Computed values

[HSEsol] SnNi₂PtSc₄ (space group R3̄m): lowest optical-branch frequency at the BZ center (negative for an imaginary mode) = -46.15 cm⁻¹
[r2SCAN meta-GGA] ordered W₀.₂₅Mo₀.₇₅P₁.₅Sb₀.₅ (space group Cm): cell length a = 11.73 Å, lattice parameter b = 3.222 Å, cell parameter along the c axis = 10.44 Å, calculated density = 7.592 g/cc, avg. NN distance rNN = 2.383 Å, interaxial angle β in the conventional cell = 91.96 degrees
[GFN1-xTB (tight binding)] ordered In₀.₂₅Ga₀.₃₇₅Al₀.₃₇₅As (space group P3m1), P3m1 configuration, 30% heteroatomic pairs: atomic volume = 24 Å^3/atom
[GGA-PBEsol] Ca₂Ta₂O₇ (calcium pyrotantalate) (space group P2₁): lowest optical-branch frequency at the BZ center (negative for an imaginary mode) = 48.57 cm⁻¹, ε∞ (isotropic average) = 4.558, static refractive index n(0) averaged over directions = 2.135
[GGA-PBEsol] Ga2Se2Te (space group I41md), -1% biaxial strain in the (100) plane: atomic volume = 28 Å^3/atom [measured: unstrained Ga2Se2Te (I41md): volume = 28.26 Å³/atom (diffraction)]
[GGA-PBEsol] TiHf₃Sr₄O₁₁ (space group Pm): formation energy = -3.2 eV per atom
[HSE06 hybrid DFT] hexagonal cadmium telluride, +1.2% shear, axes [112̄0] and [11̄00]: calculated minimum direct band gap = 1.517 eV, reciprocal of the direction-averaged inverse hole effective mass = 0.239 m_e, strain-induced change in total energy = 0.214 meV/atom, shear stress = 0.163 GPa [measured: CdTe (P63mc): band gap = 1.47 eV (film, UV-Vis absorption); unstrained CdTe (F-43m): hole mass = 0.72 mₑ (of the heavy hole)]
[PET-OMat-S (machine-learned potential)] ordered Hf₂Fe₂CoRhAl₀.₅In₁.₅ (space group Fmm2): atomic volume = 15 Å^3/atom
[GGA-PBEsol] ordered MgS₀.₃₇₅Se₀.₅Te₀.₁₂₅ (space group P4/mmm): calculated minimum direct band gap = 1.684 eV
[r2SCAN meta-GGA] In₄O₃ (space group I4/mmm): atomic volume = 16 Å^3/atom
[r2SCAN meta-GGA] CSe₂ (carbon diselenide) (space group Cmce) (remark: doubtful): electron effective mass m* = 1.62 m_e
[GGA-PBEsol] SnCdNaKS₄ (space group I4̄), +2.25% shear, axes [100] and [001]: reciprocal of the direction-averaged inverse hole effective mass = 0.837 m_e, strain-induced change in total energy = 0.507 meV/atom, shear stress = 0.274 GPa